vdW-DF run on trigonal copper zinc hafnium oxide (Cu2ZnHfO4) [#164] finished: mean density of states in a window of roughly ±0.2 eV centred on EF = 0.625 states/eV per atom, largest on-site spin moment = 0.001 μ_B
revPBE run on rhombohedral indium scandium oxide (In3ScO6) [#146] (remark: doubtful) finished: direction-averaged hole mass mh (harmonic mean) = 2.001 m_e
MACE-MPA-0 (machine-learned potential) run on GdCo2Si2 [I4/mmm], -1.2% uniaxial strain along [001] finished: V/N = 14.9 Å3/atom
r2SCAN+D4 run on hexagonal Al2TeSe [#187] finished: calculated minimum vertical band gap = 1.740 eV
revPBE run on rhombohedral B2CS [#160] finished: electron band mass = 0.37 m_e
r²SCAN run on HfPtSe2Te2, 2D slab (remark: doubtful) finished: IP = 4.94 eV
r2SCAN+rVV10 run on tetragonal Al2GaBAs4 [#111], biaxially strained by +1.2% in the (001) plane finished: direction-averaged hole mass mh (harmonic mean) = 0.193 m_e
GFN1-xTB (tight binding) run on monoclinic gallium aluminum nitride (Ga5AlN6) [#8], biaxially strained by -2.4% in the (001) plane finished: V/N = 12.5 Å3/atom
rev-vdW-DF2 run on rhombohedral SnMgSTe [#160] finished: V/N = 25.5 Å3/atom
r²SCAN run on tetragonal barium manganese antimonide (BaMnSb2) [#119], at 8 GPa finished: largest on-site spin moment = 3.995 μ_B [measured: BaMnSb2 (I4/mmm): ordered moment 3.95 μB (for Mn, at 4 K, by neutron diffraction, on a single crystal)]
r2SCAN+D3(BJ)-ATM run on rhombohedral indium gallium oxide (In3GaO6) [#148], R-3 ordering, 50% unlike pairs finished: E_f = -1.89 eV per atom
MACE-MPA-0 (machine-learned potential) run on orthorhombic InAlAsSb [#25] finished: bulk modulus K = 52 GPa
GGA-PBEsol run on orthorhombic magnesium zinc oxide (Mg5ZnO6) [#65], biaxially strained by -1% in the (001) plane finished: ΔE vs. the undeformed cell = 2.124 meV/atom, ⟨σ∥⟩ (tension positive) = -3.432 GPa
r²SCAN run on tetragonal Al-Cu compound AlCu [#123], biaxially strained by -2% in the (110) plane finished: lowest zone-centre optic mode frequency (negative when imaginary) = 246.4 cm^-1
PET-MAD-S 1.6 (machine-learned potential) run on rhombohedral aluminum hafnium zirconium carbide (Al4HfZrC5) [#160], biaxially strained by -3% in the (0001) plane finished: ΔE vs. the undeformed cell = 32.77 meV/atom, ⟨σ∥⟩ (tension positive) = -15.55 GPa
GFN1-xTB (tight binding) run on simple cubic Si, biaxially strained by +2% in the (111) plane finished: V/N = 17.8 Å3/atom [measured: unstrained Si (Fd-3m): volume 20.02 Å³/atom (300 K, diffraction)]